{"compound": "W4S7Se", "space_group": "P3m1", "system": "+0.8% uniaxial strain along [1-100]", "method": "PBE+D3(BJ)", "strain energy per atom [meV atom⁻¹]": 0.726, "stress along the uniaxial loading direction (positive for tension) [GPa]": 1.826}
{"compound": "BaSnSO6", "space_group": "F-43m, cubic", "method": "GGA-PBEsol", "remark": "doubtful", "DOS within ~0.2 eV of E_F [states/eV per atom]": 0.276}
{"compound": "ScTaMn4", "space_group": "P-6m2, hexagonal", "method": "GGA-PBEsol", "unit-cell parameter a [Å]": 4.773, "c [Å]": 7.868, "volumetric mass density [g/cm^3]": 9.537, "average nearest-neighbor distance [Å]": 2.493, "minimum distance from Sc to its nearest neighbors [Å]": 2.799, "d_max from Sc to its first coordination shell [Å]": 2.929}
{"compound": "NbWS3Se", "space_group": "P3m1, trigonal", "method": "DFT-LDA", "DOS within ~0.2 eV of E_F [states/eV per atom]": 0.436}
{"compound": "PbPtSe4", "system": "free-standing 2D crystal", "method": "GGA-PBE", "remark": "doubtful: the gap is so narrow that the bands may be crossed or inverted", "computed band gap [eV]": 0.1}
{"compound": "Mn2CoAu", "space_group": "P4/mmm, tetragonal", "system": "under +1.8% shear between [110] and [001]", "method": "CHGNet 0.3.0 (machine-learned potential)", "remark": "not the ground state", "strain energy per atom [meV atom⁻¹]": 0.492, "shear component of the stress tensor [GPa]": 0.673}
{"compound": "TaWS4", "space_group": "P-6m2", "system": "-1.5% biaxial strain in the (0001) plane", "method": "DFT-LDA", "atomic volume [Å3/atom]": 17}
{"compound": "B2NP", "space_group": "Pmm2, orthorhombic", "method": "DFT-LDA", "electron effective mass m* [m₀]": 0.65}
{"compound": "fluorite-type magnesium fluoride", "experiment": "MgF2 (P42/mnm): volume = 10.88 Å³/atom (diffraction)", "method": "CHGNet 0.3.0 (machine-learned potential)", "atomic volume [Å3/atom]": 10}
{"compound": "Bi2Te2S", "system": "free-standing 2D crystal, uniaxial ε = +2.4% along the shortest lattice translation", "method": "GGA-PBE", "hole effective mass m_h* harmonically averaged over directions [m₀]": 0.268, "strain energy per atom [meV atom⁻¹]": 3.038, "uniaxial stress as force per unit width (positive for tension) [N/m]": 1.360}
{"compound": "RbMgVF6", "space_group": "Imma, orthorhombic", "method": "PBE+U", "enthalpy of formation [eV per atom]": -3.4}
{"compound": "Cr2FeRuN", "space_group": "P4/mmm, tetragonal", "method": "SevenNet-l3i5 (machine-learned potential)", "Hill shear modulus [GPa]": 34.45, "VRH-averaged elastic modulus E [GPa]": 96.29, "elastic stiffness coefficient c11 [GPa]": 316.9, "elastic stiffness coefficient c12 [GPa]": 103.7, "elastic stiffness coefficient c13 [GPa]": 130.2, "elastic stiffness coefficient c33 [GPa]": 148.7}